When Ni2B (space group I4/mcm, no. 140) is calculated with WC, the calculated bandgap energy is 0.0 eV. Experiment gives Ni2B (I4/mcm) a band gap of 0 eV (metallic, no gap).

When a sheet of Sb4Se3Te3 (space group Pm) (2 layers) is calculated with HSE06@PBE, the calculated bandgap energy is 0.6 eV. In experiments on bulk Sb2Se1.5Te1.5 (alloy), the optical gap is 0.09 eV (optical properties).

We ran SCAN on a 2D sheet of MgSn3O4 and found that its calculated bandgap energy is 2.9 eV.

When GaAlO3 (space group R3m, no. 160) is calculated with HSE06, the calculated bandgap energy is 3.6 eV. In experiments on GaAlO3 (alloy, R-3c), the band gap is 6.45 eV (film, XPS energy-loss onset).

We ran HSE06@PBE on the (100) surface of GaAl2PAs2 (space group I-4m2) (4.0 Å film) and found that its calculated bandgap energy is 2.5 eV.

When chalcopyrite MgSiP2 (space group I-42d) is calculated with GW (G₀W₀@PBE), the calculated bandgap energy is 1.9 eV. As measured, it has a band gap of 2.03 eV (chalcopyrite, 298 K, pseudodirect, E perpendicular to c, photoconductivity).

When NaLi5S6 (space group Amm2, no. 38) is calculated with r2SCAN, the calculated bandgap energy is 0.4 eV.

When Hf3Rh3Si2Ge (space group P-6) is calculated with PBEsol, the calculated bandgap energy is 0.0 eV.

When BaSnF4 (space group P4/nmm) is calculated with PBE0@PBE, the calculated bandgap energy is 5.2 eV.

When an AgCl(10-10) slab (space group P6_3mc, no. 186) (7.3 Å film) is calculated with HSE06@PBE, the calculated bandgap energy is 2.8 eV. When bulk AgCl (phase not stated) is measured, the band gap is 3.2 eV (50 K).

When YNbO4 (space group P2_1, no. 4) is calculated with HSE06@PBE, the calculated bandgap energy is 4.6 eV. Experimentally, YNbO4 (C2/c) has a band gap of 4.1 eV.

We ran RPBE on a monoclinic HfO2(010) slab (space group P2_1/c, no. 14) (7.8 Å film) and found that its calculated bandgap energy is 1.8 eV. Experimentally, bulk HfO2 (monoclinic, P21/c) has a band gap of 5.8 eV.

We ran PBE+D3(BJ) on In3GaSe4 (space group Pm, no. 6) and found that its calculated bandgap energy is 0.3 eV.

When 4H-SnS2 (space group P63mc) is calculated with HSE06@PBE, the calculated bandgap energy is 1.9 eV. In experiments on it, the band gap is 2.22 eV (4-layer polytype, optical absorption).

When a wurtzite BP(11-20) slab (4.7 Å film) is calculated with PBE+D3(BJ), the calculated bandgap energy is 0.2 eV. In experiments on bulk BP (phase not stated), the band gap is 2.1 eV (approximate value).

When a (001) thin film of Sr2VO4 (about 13 Å thick) is calculated with r2SCAN, the calculated bandgap energy is 0.0 eV.

We ran optB88-vdW on LaLu3N4 (space group Pm-3m, no. 221) and found that its calculated bandgap energy is 0.0 eV.

We ran HSE03 on TiSiC2 (space group R3m, no. 160) and found that its calculated bandgap energy is 1.9 eV.

When a 2D sheet of MoSeTe (space group P3m1, no. 156) (2 layers) is calculated with HSE06, the calculated bandgap energy is 1.2 eV.

When a 2D sheet of Bi3SbSe3Te3 (space group Pm, no. 6) (2 layers) is calculated with PBE+D3(BJ), the calculated bandgap energy is 0.5 eV.

When BeGeAs2 (space group R3m, no. 160) is calculated with RPBE, the calculated bandgap energy is 0.0 eV.

We ran PBE+D3(BJ) on WMoS2Se2 (space group Cm, no. 8) and found that its calculated bandgap energy is 0.8 eV. Experiment gives WMoS2Se2 (alloy, P63/mmc) an optical gap of 1.74 eV (nanostructure, UV-Vis absorbance).

We ran LAK on TaNb3O8 (space group Pmmm) and found that its calculated bandgap energy is 0.0 eV.

We ran HSE06@PBE on a Mg2PCl(11-20) slab (space group P-6m2, no. 187) (11.2 Å film) and found that its calculated bandgap energy is 2.4 eV.